First-principles data

[PBE+D4] rhombohedral ordered CdS0.5Se0.5 in R3m, no. 160: calculated minimum direct band gap = 0.742 eV
[hybrid DFT (HSE06)] rutile (TiO2), (1 0 0) slab, 9.2 Å film: calculated minimum direct band gap = 3.939 eV; vs measured: bulk TiO2 (rutile, P42/mnm): smallest direct gap 3.2 eV
[HSE06@PBE] wurtzite MgTe in P63mc, (10-10) surface, 16.0 Å film: calculated minimum direct band gap = 3.160 eV; vs measured: bulk MgTe (β, wurtzite, P63mc): band gap 3.49 eV (direct)
[hybrid DFT (HSE06)] trigonal GeSSe in P3m1, no. 156, 2D sheet, 4 layers (remark: doubtful: the step to a band edge, which was taken from another method's bands, may not hold here): calculated minimum direct band gap = 0.859 eV
[HSEsol] rhombohedral CsKPtCl3Br3(11-20) surface in R3m, no. 160, 3.7 Å film: calculated minimum direct band gap = 3.187 eV
[HSE06@PBE] GaAlAsP in Cm, (010) surface, 17.7 Å film: calculated minimum direct band gap = 2.209 eV
[DFT (LDA)] zinc-blende Si0.5Ge0.5(1 1 0) surface, 7.9 Å film, hydrogen-capped: calculated minimum direct band gap = 1.121 eV
[PBE0@PBE] CdI2-type HfS2, 2D sheet, 2 layers: calculated minimum direct band gap = 3.742 eV
[DFT (PBEsol)] zinc-blende GaSb(1 1 0) surface, 10.8 Å film: calculated minimum direct band gap = 0.781 eV; vs measured: bulk GaSb (zinc blende, F-43m): band gap 0.72 eV (300 K, optical absorption)
[HSE06@PBE] trigonal Ge2Sb2S5 in P-3m1, no. 164, 2D sheet, 2 layers: calculated minimum direct band gap = 0.768 eV
[HSE06@PBE] beta-Si3N4(0001) surface, 5.8 Å film: calculated minimum direct band gap = 3.744 eV; vs measured: bulk Si3N4 (Fd-3m): band gap 5.05 eV
[HSE06@PBE] trigonal ordered CdSe0.5Te0.5(11-20) surface in P3m1, no. 156, 6.7 Å film: calculated minimum direct band gap = 2.376 eV